1. LiNiO<sub>2</sub> (lithium nickel oxide) (I4<sub>1</sub>/amd, tetragonal): DFT (PBE) density of states within about 0.4 eV of the Fermi level 0.376 states/eV per atom
2. MoCoSi (110) surface (F-43m, cubic), d<sub>slab</sub> = 3.9 Å: DFT (PBEsol) work function 4.67 eV
3. rhombohedral Sb2Se3 (R-3m): PBE+D3(BJ) lattice constant a 4.025 Å, lattice constant c 28.05 Å, density 6.084 g/cm³, mean distance to the nearest neighbour 2.836 Å, mean spacing of the layers 9.348 Å [lab value: Sb2Se3 (Pnma): density 5.81 g/cm³ (300 K); Sb2Se3 (R-3m): a = 4.02 Å (film, 15 nm, RHEED)]
4. LaSc<sub>7</sub> (P-6m2, hexagonal): DFT (r2SCAN) density of states within about 0.4 eV of the Fermi level 1.584 states/eV per atom, highest zone-centre vibration of the computed cell 207.0 cm⁻¹
5. GaAl<sub>2</sub> (001) surface (C2/m, monoclinic), d<sub>slab</sub> = 18.8 Å: DFT (PBE) density of states within about 0.2 eV of the Fermi level 0.454 states/eV per atom
6. ordered InP<sub>0.5</sub>Sb<sub>0.5</sub> (R3m, rhombohedral), neutral vacancy on the indium sublattice (next to 1 P and 3 Sb), 32-atom simulation cell: DFT (PBEsol) mean outward shift of the defect site's first shell of neighbours -0.488 Å, largest shift of a host atom 0.551 Å
7. Li<sub>3</sub>SbS<sub>3</sub> (lithium thioantimonite) (R-3, rhombohedral), neutral hydrogen interstitial, 28-atom simulation cell: revPBE net spin moment of the cell 1 μB, largest spin moment on one atom 0.217 μB
8. Al4SbAs3 (P-43m), Se substituting for Sb, 1 in 4: DFT (LDA) (remark: doubtful: it includes the strain energy of another functional's geometry) substitution energy -0.45 eV
9. Au<sub>2</sub>Ag, (0001) film, parent-cubic {111} orientation, with a thickness of about 14 Å: DFT (r2SCAN) work function 4.92 eV
10. RhCo<sub>2</sub> (P-6m2, hexagonal): MACE-MPA-0 (machine-learned potential) formation energy 0.05 eV per atom
11. Ga2TeSe (P63mc), sheet, 2 layers: PBE+D3(BJ) mean electron effective mass 0.14 electron masses
12. ordered Sn<sub>0.125</sub>Si<sub>0.375</sub>Ge<sub>0.5</sub> (Fmm2, orthorhombic): DFT (r2SCAN) energy of mixing from SnGe and SiGe in the Pmma structure 21.95 meV/atom
13. ordered NiGe<sub>0.5</sub>Si<sub>0.5</sub> (010) surface (Pmc2<sub>1</sub>, orthorhombic), d<sub>slab</sub> = 11.2 Å: DFT (PBEsol) surface energy 2.23 J/m²
14. ZnGePAs (11-20) surface (R3m, rhombohedral), d<sub>slab</sub> = 5.9 Å: PBE+D3 work function 5.12 eV
15. cubic gallium nitride (110) surface, d<sub>slab</sub> = 8.0 Å: DFT (PBE) mean distance to the nearest neighbour 1.922 Å, distance between the film's outermost nuclei 6.508 Å, shortest distance between two atoms 1.862 Å
16. RbAuO2 (Cmcm), (100) surface, 4.7 Å film: DFT (PBEsol) ionization potential 3.26 eV